Simulation summary

Measurements on PbSiO3 (P2/c) find a = 11.195, b = 7.037 Å (single crystal, single-crystal X-ray diffraction, on the paper's own axes).
Q: What does GGA-PBE give for PbSiO3 (P2/c)?
A: The cell parameter a is 11.411 Å, the lattice constant b is 7.182 Å, the c lattice constant is 13.252 Å and the angle between the a and c axes is 119.54 degrees.

Measurements on Mg3(PO4)2 (P21/c) find a = 5.079 Å (298 K, powder XRD, on the paper's own axes).
Q: What does GGA-PBE give for farringtonite (tribasic magnesium phosphate)?
A: The cell parameter a is 5.121 Å, the lattice constant b is 8.345 Å, the c lattice constant is 8.959 Å and the angle between the a and c axes is 120.49 degrees.

In experiments on CdS (P63mc), the electronic permittivity is 5.3.
Task: estimate the DFT-LDA result for wurtzite CdS (P63mc).
Answer: high-frequency dielectric constant ε∞ 6.43

In experiments on Cu2ZnSnS4 (I-4), a = 5.434, c = 10.842 Å (kesterite, X-ray powder diffraction).
Task: estimate the HSE result for Cu2ZnSnS4 (copper zinc tin sulfide) (#82).
Answer: cell parameter a 5.455 Å and c lattice constant 10.865 Å

Q: What does vdW-DF3-opt2 give for thiospinel CuRh2S4?
A: The total magnetic moment per atom is 0.00 μ_B/atom.

As measured, I6 Pb5 S2 (C2/m) has an optical gap of 2.0 eV (approximate value, reflection spectra).
Q: What does r2SCAN0 give for I6 Pb5 S2 (#12) (r2SCAN+rVV10 optimized structure)?
A: The theoretical band-gap energy is 3.34 eV.

Q: What does SCAN give for L12 Zr3Al?
A: The elastic constant C33 is 151 GPa, the elastic constant C44 is 75.1 GPa and the elastic constant C66 is 75.1 GPa.

As measured, PtAs2 (Pa-3) has a Debye temperature of 325 K (approximate).
Q: What does r2SCANh give for PtAs2 (platinum diarsenide) (#205)?
A: The θD is 398 K.